{"formula": "Ge3C", "sg": "No. 115", "xc": "GFN1-xTB (tight binding)", "modulus of rigidity (Hill average) [GPa]": 46.73, "Hill-averaged Young's modulus [GPa]": 120.5, "C11 [GPa]": 163.9, "C12 [GPa]": 56.77, "C13 [GPa]": 66.73, "C33 [GPa]": 152.2}
{"formula": "BiPtRhLi", "sg": "No. 216", "xc": "PET-OMAD-S (machine-learned potential)", "remark": "without LO-TO splitting", "highest Γ-point phonon frequency [1/cm]": 348}
{"formula": "Mn7Lu4Ge6", "sg": "No. 229", "xc": "PBE", "enthalpy of formation [eV per atom]": -0.38}
{"formula": "RbZn4As3", "sg": "P4/mmm", "xc": "PBEsol", "compression modulus [GPa]": 38}
{"formula": "tetragonal SrZrO3", "sg": "I4/mcm", "case": "+2.4% biaxial strain in the (001) plane, other dimensions held", "xc": "PBEsol", "mean distance to the closest neighbouring atom [Å]": 2.214, "minimum first-shell coordination distance d_min of Sr [Å]": 2.652, "first-shell Sr bond distance (max.) [Å]": 2.941}
{"formula": "trigonal kalsilite (AlKSiO4)", "xc": "r2SCAN", "remark": "doubtful", "orientationally averaged effective hole mass (harmonic average) [m₀]": 1.893}
{"formula": "InGaN2", "sg": "No. 166", "xc": "PBE", "calculated VBM–CBM gap [eV]": 0.42, "experiment": "In0.5Ga0.5N (alloy, wurtzite, P63mc): band gap = 1.75 eV (film, 295 K, optical absorption)"}
{"formula": "B2 HgCa", "xc": "RPBE", "remark": "doubtful", "electronic density of states near the Fermi level (within about 0.2 eV) [states/eV per atom]": 0.679, "average Fermi velocity [10⁵ m/s]": 6.941}
{"formula": "WMoS4", "sg": "P-3m1", "case": "+1% biaxial strain in the (0001) plane, other dimensions held", "xc": "SevenNet-0+D3(BJ) (machine-learned potential)", "strain-induced change in total energy [meV/atom]": 3.175, "mean in-plane stress (negative in compression) [GPa]": 2.857}
{"formula": "TiF3", "case": "two-dimensional crystal, under an in-plane biaxial strain of +1%", "xc": "PBEsol", "remark": "doubtful: a reported test of magnetic order or of stability may not show what is said of it", "total magnetic moment per atom [μ_B/atom]": 0.25}
{"formula": "cubic RuO4", "xc": "rev-vdW-DF2", "orientationally averaged effective hole mass (harmonic average) [m₀]": 3.858}
{"formula": "In5AuNi2Pd2", "sg": "No. 6", "case": "+1% isotropic strain within the (001) plane", "xc": "PET-MAD-S 1.6 (machine-learned potential)", "strain-induced change in total energy [meV/atom]": 1.583, "mean in-plane stress (negative in compression) [GPa]": 1.350}
{"formula": "CuRh", "sg": "No. 187", "xc": "revPBE", "electronic density of states near the Fermi level (within about 0.2 eV) [states/eV per atom]": 1.300, "average Fermi velocity [10⁵ m/s]": 2.853, "spin polarization near E_F [%]": -16.01, "largest atomic spin magnetic moment [μ_B]": 0.258}
{"formula": "SnZrSe4", "sg": "No. 12", "case": "+1% uniaxial deformation along [001]", "xc": "LDA", "remark": "doubtful", "electronic density of states near the Fermi level (within about 0.2 eV) [states/eV per atom]": 0.291}
{"formula": "GaIn3NAs3", "sg": "No. 25", "xc": "r2SCAN", "calculated VBM–CBM gap [eV]": 0.00}
{"formula": "ZrGeSi4N8", "sg": "No. 6", "xc": "r2SCAN", "calculated minimum direct band gap [eV]": 3.117}
{"formula": "BaCaTi2O6", "sg": "P4/mmm", "xc": "PBE", "calculated minimum direct band gap [eV]": 2.107}
{"formula": "In2PSb", "sg": "No. 156", "xc": "PET-OMAD-S (machine-learned potential)", "V/N [Å^3/atom]": 29.8}
{"formula": "CdS", "sg": "No. 186", "case": "pressurized to 0.5 GPa", "xc": "Stillinger-Weber (force field)", "V/N [Å^3/atom]": 24.6, "experiment": "CdS (F-43m) at ambient pressure: volume = 24.81 Å³/atom (diffraction)"}
{"formula": "Ge3CO8", "sg": "C2", "xc": "LDA", "remark": "doubtful: it includes the strain energy of another functional's geometry", "enthalpy of formation [eV per atom]": -1.70}
{"formula": "Ru2ZrTiN4", "sg": "Cmmm", "case": "at 2 GPa", "xc": "PBEsol", "V/N [Å^3/atom]": 10.0}
{"formula": "α-BiI", "case": "initial symmetry C2/m, configuration 2", "xc": "MACE-MPA-0 (machine-learned potential)", "remark": "doubtful: it includes the strain energy of another functional's geometry", "enthalpy of formation [eV per atom]": -0.41}
{"formula": "paraelectric NbLiO3", "sg": "No. 167", "case": "+1% isotropic strain within the (0001) plane", "xc": "PET-MAD-S 1.6 (machine-learned potential)", "strain-induced change in total energy [meV/atom]": 1.740, "mean in-plane stress (negative in compression) [GPa]": 2.579}
{"formula": "Al5As4Sb", "sg": "No. 160", "case": "-0.8% uniaxial deformation along [0001]", "xc": "PET-OMat-S (machine-learned potential)", "V/N [Å^3/atom]": 24.7}